Simulation summary

BaSbF in P4/nmm, No. 129 by r²SCAN+rVV10 -> width of the hyperbolic range of photon energy 2.22 eV, chroma C* 15, lightness L* 81, redness a* 3, yellowness b* 14, least plasma energy over polarisations 0.46 eV
Au2PbP2 in Cmcm, No. 63 by r²SCAN -> volume 21.1 Å³/atom; vs experimental value: volume 20.64 Å³/atom (diffraction)
In2IBr in Pmmn by HSE -> calculated least direct gap 1.60 eV
VO2F in P21 by HSE -> calculated band gap 2.89 eV
GaP by DD-RSH-CAM with spin-orbit coupling -> calculated excess of the least direct gap over the band gap by DD-RSH-CAM 0.58 eV
Al2BC in R-3m by PBEsol, quasi-harmonic to first order -> mean linear thermal expansion at 300 K by PBEsol 12.9 10⁻⁶/K, mean linear thermal expansion from 300 to 1000 K by PBEsol 15.1 10⁻⁶/K, mean Grüneisen parameter at 300 K by PBEsol 2.19
ScNb5Ga2Si2 in Amm2, No. 38 by GGA-PBEsol -> mean linear thermal expansion at 300 K in the full quasi-harmonic approximation by PBEsol 7.4 10⁻⁶/K, share of the other modes' expansion at 300 K that stiffening modes cancel, by PBEsol 0.0 %
Sr4H4I3Br in Pmm2 by r²SCAN+rVV10 -> bulk modulus 26 GPa
RbHg2TaF8 in P-31c, No. 163 by HSE -> calculated band gap 5.91 eV
GaAs by r²SCAN -> electronic permittivity 11.63, lowest optical vibration at Γ 265 cm⁻¹, highest vibration at Γ, with the longitudinal shift 287 cm⁻¹, polar coupling factor 1/ε∞ − 1/ε0 0.0124; vs experimental value: electronic permittivity 10.86 (cubic)
YPtSi in Pnma, No. 62, no spin by r²SCAN -> formation energy -1.28 eV/atom
BaZn2Al2 in I4/mmm, No. 139 by phonons alone in PBEsol, at 300 K -> mean free path of electrons at 300 K 8.0 nm